DFT results

| Crystal | Space group | Case | Method | Remark | Result | expt. |
|---|---|---|---|---|---|---|
| PdCd | P4/mmm | - | SevenNet-l3i5 (machine-learned potential) | - | ΔEf -0.4 eV/atom | - |
| hexagonal TaWCo6 | P-6m2 | - | PET-OMat-S (machine-learned potential) | - | lowest q = 0 optical phonon frequency ν_opt (minus sign if imaginary) 98.86 cm^-1 | - |
| CsCl-type RuSi | Pm-3m | -0.75% uniaxial strain along [110] | PBEsol | - | crystal density 8.722 g/cm3; average distance from each atom to its closest neighbor 2.508 Å; shortest Si–neighbor distance in the first coordination shell 2.508 Å; distance from silicon to the furthest atom in its first coordination sphere 2.529 Å; mean transverse normal strain 0.287 % | unstrained RuSi (β, B2, Pm-3m): density = 8.5 g/cm³ |
| trigonal GaAl2P2As | P3m1 | - | PBEsol | - | theoretical direct band gap 1.628 eV | - |
| α-Ta | - | - | LDA | - | cell volume per atom 17 A^3/atom | volume = 18.06 Å³/atom (diffraction) |
| rhombohedral AlBP2 | R3m | uniaxial strain ε = +1.6% along [0001] | PBEsol on HSE06 bands + spin-orbit coupling | - | average electron mobility perpendicular to the stress at 300 K 303.4 cm²/Vs | - |
| ZnO | F-43m | +2.4% biaxial strain in the (001) plane, other dimensions held | PBEsol | - | lowest q = 0 optical phonon frequency ν_opt (minus sign if imaginary) 339.8 cm^-1 | - |
| zinc blende BeS | F-43m | - | GW (G0W0 from LDA) | - | theoretical direct band gap 7.288 eV | - |
| SrCd2Sb2 | P-3m1 | - | PET-OMAD-S (machine-learned potential) | - | cell volume per atom 30 A^3/atom | volume = 30.04 Å³/atom (diffraction) |
| tetragonal CuAl3 | P4/mmm | - | r²SCAN | - | phonon-induced electrical resistivity parallel to the basal plane at 300 K 3.348 μΩ·cm; c-axis resistivity due to electron-phonon scattering at 300 K 5.021 μΩ·cm; electron-phonon coupling strength λ 0.320; electron MFP at 300 K 20.83 nm | - |
| tetragonal Na2HCl | P4/mmm | - | PBE | - | average electron effective mass 0.44 mₑ | - |
| zinc blende CdTe | F-43m | biaxially strained by -1% in the (001) plane | PBEsol | - | lowest q = 0 optical phonon frequency ν_opt (minus sign if imaginary) 142.7 cm^-1 | - |
| wurtzite AlN | - | biaxially strained by -2% in the (0001) plane | PBEsol | without LO-TO splitting | highest phonon wavenumber at q = 0 (without LO–TO splitting) 731 cm^-1 | AlN (F-43m): highest zone-centre phonon = 646 cm⁻¹ (film, infrared spectroscopic ellipsometry) |
| tetragonal GaAl2Sb2As | I-4m2 | - | PET-MAD-S 1.6 (machine-learned potential) | - | bulk modulus K 55 GPa | - |
| trigonal Pb2SnSTe2 | P-3m1 | - | HSE06 | - | theoretical energy band gap 0.5 eV | - |
| orthorhombic Si2As2O | Cmc2_1 | - | PET-MAD-S 1.6 (machine-learned potential) | - | cell volume per atom 20 A^3/atom | - |
| antifluorite K2Se | Fm-3m | - | CHGNet 0.3.0 (machine-learned potential) | - | cell volume per atom 39 A^3/atom | volume = 37.69 Å³/atom (diffraction) |
| HfSiC2 | P-4m2 | +1.5% biaxial strain in the (001) plane | PW91 | - | strain energy 4.573 meV atom⁻¹; half-trace of the in-plane stress tensor (compression negative) 3.559 GPa | - |
| Mg2Si | Fm-3m | +1.5% uniaxial strain along [001] | PBEsol on HSE06 bands + spin-orbit coupling | - | directionally averaged electron mobility at 300 K 501.6 cm²/Vs; longitudinal electron mobility (parallel to stress, 300 K) 594.4 cm²/Vs; average electron mobility perpendicular to the stress at 300 K 455.2 cm²/Vs; hole mobility μh at 300 K (averaged over directions) 185.4 cm²/Vs; longitudinal hole mobility μh (along the stress, T = 300 K) 166.1 cm²/Vs; μp (⊥ stress, avg., 300 K) 195.1 cm²/Vs | Mg2Si (Fm-3m): electron mobility = 406 cm²/(V s) (single crystal, 8e+16 carriers per cm³, 298 K, Hall mobility, n-type); unstrained Mg2Si (Fm-3m): hole mobility = 65 cm²/(V s) (300 K, Hall mobility) |
| B1 ScN | - | biaxially strained by +1.5% in the (001) plane | PBEsol | - | lowest q = 0 optical phonon frequency ν_opt (minus sign if imaginary) 252.6 cm^-1 | - |
| trigonal ScAgS2 | P3m1 | - | r²SCAN | - | theoretical energy band gap 1.8 eV | - |
| zinc blende CdS | - | - | PET-OMAD-S (machine-learned potential) | - | longitudinal sound velocity vl (polycrystalline) 4.116 km/s; polycrystalline transverse sound velocity 1.849 km/s; elastic Debye temperature θD 213.1 K | CdS (P63mc): longitudinal speed of sound = 4.5 km/s (single crystal, 300 K, piezoelectrically active mode); CdS (hexagonal, point group 6mm, P63mc): transverse speed of sound = 1800 m/s, or 1.8 km/s (single crystal, shear mode); CdS (wurtzite, P63mc): Debye temperature = 215 K (calorimetric, low-temperature limit) |
| alpha-Ti | P63/mmc | -2.4% biaxial strain in the (0001) plane | PBEsol | - | lattice strain perpendicular to the (0001) planes 2.185 % | - |
| rock salt CsF | - | 4 GPa | r²SCAN | - | average electron effective mass 0.55 mₑ | - |